{"formula": "cubic KTaO3", "sg": "Pm-3m", "xc": "RPBE", "remark": "without LO-TO splitting", "highest zone-center phonon [cm-1]": 481, "lab value": "highest zone-centre phonon 546 cm⁻¹ (single crystal, 300 K, hyper-Raman scattering)"}
{"formula": "orthorhombic Mo2BC", "sg": "Cmcm", "xc": "rev-vdW-DF2", "lattice constant a [Å]": 3.095, "lattice constant b [Å]": 17.459, "lattice constant c [Å]": 3.064}
{"formula": "orthorhombic PdS2", "case": "r2SCAN+rVV10 optimized structure", "xc": "r²SCAN+rVV10 with independent particles and HSE06's gap, where absorption reaches 1 per μm", "remark": "by direct transitions alone, 0.98 eV above the indirect gap", "theoretical optical gap [eV]": 1.84, "lab value": "band gap 0.7 eV"}
{"formula": "antiperovskite Fe4N", "xc": "PBE0", "spin moment of Fe [μB]": 3.25, "lab value": "ordered moment 3 μB (perovskite type, for Fe, Fe(e) site)"}
{"formula": "BaLa2In2Se7", "sg": "Pbam", "xc": "optB88-vdW", "lattice constant a [Å]": 12.207, "lattice constant b [Å]": 13.041, "lattice constant c [Å]": 4.226}
{"formula": "W5Si3-type Cr5Si3", "xc": "RPBE", "volume [Å³/atom]": 12.0, "lab value": "volume 12.18 Å³/atom (diffraction)"}
{"formula": "monoclinic KBaB5O9", "sg": "P2_1/c", "xc": "revPBE", "formation energy [eV/atom]": -2.43}
{"formula": "tetragonal Tl4PbTe3", "sg": "I4/mcm", "xc": "vdW-DF2", "formation energy [eV/atom]": -0.38}
{"formula": "cubic Ca3Al2Si3O12", "sg": "Ia-3d", "xc": "HSE06+D3", "Debye temperature [K]": 843, "lab value": "Debye temperature 824 K (grossular garnet, 300 K)"}
{"formula": "rhombohedral AsI3", "sg": "R-3", "xc": "B3LYP", "remark": "it relaxed far from the starting structure", "theoretical band gap [eV]": 3.67, "lab value": "band gap 2.54 eV (single crystal, linear extrapolation to 0 K)"}
{"formula": "cadmoselite (CdSe)", "xc": "r²SCAN+D4", "remark": "without LO-TO splitting", "highest zone-center phonon [cm-1]": 187}
{"formula": "monoclinic K3Ta2AsSe11", "sg": "Cc", "xc": "r²SCAN+rVV10", "cohesive energy [eV per atom]": 3.92}